First-principles data

formula	symmetry	case	theory	remark	result	measured
TaSc$_{2}$LiO$_{6}$	R3, rhombohedral	+2.25% (0001) biaxial strain, out-of-plane dimension fixed	optPBE-vdW	-	E$_{strain}$ 11.27 meV atom⁻¹; average in-plane stress (σ$_{xx}$ + σ$_{yy}$)/2 (tensile > 0) 6.904 GPa	-
orthorhombic Y<sub>2</sub>Mn<sub>2</sub>CoCuGe<sub>4</sub>	C222, no. 21	-	HSE06	-	enthalpy of formation -0.57 eV atom⁻¹	-
Al$_{3}$Ga$_{2}$N$_{5}$	I4/mmm, tetragonal	at p = 2 GPa	PBE0	-	computed minimum direct band gap 5.105 eV	Al0.6Ga0.4N (alloy, wurtzite, P63mc): band gap 4.72 eV (film, 295 K, optical transmission)
AgLi$_{3}$	Cmmm, orthorhombic	-	HSE06	doubtful: it includes the strain energy of another functional's geometry	enthalpy of formation -0.10 eV atom⁻¹	-
Cd$_{2}$SeTe	P3m1, trigonal	-	Stillinger-Weber (force field)	-	volume per atom 30.7 Å3/atom	-
KNbO3	Amm2	+3.38% shear strain between [001] and [100]	r2SCAN+D3(BJ)-ATM	without LO-TO splitting	highest optical phonon frequency at Γ 609 1/cm	unstrained KNbO3 (orthorhombic perovskite, Amm2): highest zone-centre phonon 601 cm⁻¹ (ceramic, Raman)
Ta2Ni	P4/nmm	-	r²SCAN	-	enthalpy of formation -0.13 eV atom⁻¹	-
SrHOI	P6$_{3}$mc, hexagonal	-3% (0001) biaxial strain	LDA	-	E$_{strain}$ 11.75 meV atom⁻¹; average in-plane stress (σ$_{xx}$ + σ$_{yy}$)/2 (tensile > 0) -2.995 GPa	-
Sn$_{2}$ReTiS$_{8}$	C2/m, monoclinic	-	LDA	-	volume per atom 21.0 Å3/atom	-
AlCuNiSr	R3m, rhombohedral	-	HSE06	-	density of states within about 0.2 eV of the Fermi energy 0.478 states/eV per atom; average Fermi velocity 6.764 10⁵ m/s	-
Rb$_{2}$SCl$_{4}$IBr	I4, tetragonal	in the K$_{2}$SCl$_{4}$IBr lattice	HSE06	-	computed electronic band gap 1.99 eV	-
In2Bi2Se5	P-3m1	-1.5% biaxial strain in the (0001) plane	BEEF-vdW	-	E$_{strain}$ 2.522 meV atom⁻¹; average in-plane stress (σ$_{xx}$ + σ$_{yy}$)/2 (tensile > 0) -0.893 GPa	-